Within r2SCAN meta-GGA, Cr2Rh3 (I4/mmm) is found to have a volume of 13.5 Å³ per atom.
Within r2SCAN meta-GGA, TiAl14 (P42/mnm) is found to have a volume of 16.3 Å³ per atom.
Within r²SCAN+rVV10, LiPaAt6 (C2) is found to have a volume of 43.2 Å³ per atom.
Within r²SCAN+rVV10, CsTe3Se (P-1) is found to have a volume of 39.1 Å³ per atom.
LaGaGe (I41md) was studied in r2SCAN meta-GGA, where its volume equals 23.4 Å³ per atom.
Y2Co3Ru3B4 (P2/m) was studied in r2SCAN meta-GGA, where its volume equals 12.0 Å³ per atom.
Within r²SCAN+rVV10, CsNa2Au3Sb2 (R-3m) is found to have a volume of 27.8 Å³ per atom.
Within r2SCAN meta-GGA, Tm2NpN4 (Pbam) is found to have a volume of 13.4 Å³ per atom.
Within r2SCAN meta-GGA, CaPtZn (P-62m) is found to have a volume of 19.6 Å³ per atom.
Within r2SCAN meta-GGA, Mn8Sn2B3 (Pmmn) is found to have a volume of 12.9 Å³ per atom.
Mg14InSn (P4/mmm) was studied in r2SCAN meta-GGA, where its volume equals 22.5 Å³ per atom.
Cs4AuBr2Cl (P2/m) was studied in r²SCAN+rVV10, where its volume equals 45.2 Å³ per atom.
K6Be8O11 (P-1) was studied in r2SCAN meta-GGA, where its volume equals 12.6 Å³ per atom.
Within r²SCAN+U+rVV10, RbPbMnCl5 (C2/c) is found to have a volume of 31.9 Å³ per atom.
TaSb2 (C2/m) was studied in r2SCAN meta-GGA, where its volume equals 22.7 Å³ per atom.
Within r²SCAN+rVV10, Sr2ZnSbAs (P21/m) is found to have a volume of 30.6 Å³ per atom.
CsLiZnS2 (I-4m2) was studied in r2SCAN meta-GGA, where its volume equals 23.2 Å³ per atom.
Within r2SCAN meta-GGA, Sc3TiGa4 (Pmma) is found to have a volume of 17.9 Å³ per atom.
BaAu2Ga2 (P4/nmm) was studied in r2SCAN meta-GGA, where its volume equals 22.9 Å³ per atom.
BaAg12 (I4/mmm) was studied in r2SCAN meta-GGA, where its volume equals 19.9 Å³ per atom.
Within r2SCAN meta-GGA, Na2PuF6 (Immm) is found to have a volume of 13.6 Å³ per atom.
Within r²SCAN+rVV10, Na3LaPu2Te6 (C2/m) is found to have a volume of 33.0 Å³ per atom.
Within r2SCAN meta-GGA, Ba3RuN3 (P63/m) is found to have a volume of 23.3 Å³ per atom.
Within r²SCAN+rVV10, Tl2BiScTe4 (P2/m) is found to have a volume of 33.1 Å³ per atom.
K2ScHCl6 (C2/m) was studied in r²SCAN+rVV10, where its volume equals 24.8 Å³ per atom.
Within r2SCAN meta-GGA, Ag6CdF12 (R-3) is found to have a volume of 14.9 Å³ per atom.
Within r2SCAN meta-GGA, NbPd4Au2 (P1) is found to have a volume of 15.9 Å³ per atom.
Within r2SCAN meta-GGA, Na3PaTi2S6 (C2/m) is found to have a volume of 20.1 Å³ per atom.
Within r2SCAN meta-GGA, La2Ga3Si (Pmm2) is found to have a volume of 23.1 Å³ per atom.
Within r2SCAN meta-GGA, Heusler Fe2CrGa is found to have a volume of 12.2 Å³ per atom. Experimentally, it has a volume of 12.35 Å³/atom (diffraction).
Hf3Ru2Au (P4/mmm) was studied in r2SCAN meta-GGA, where its volume equals 17.8 Å³ per atom.
Within r²SCAN+rVV10, RbPbPmCl6 (P-31c) is found to have a volume of 34.5 Å³ per atom.